First-principles data

crystal & symmetry & theory & theoretical E_gap [eV] & expt. \\
\hline
monoclinic Cu2SiS3 & Cc & r²SCAN & 1.61 & band gap 2.56 eV (powder) \\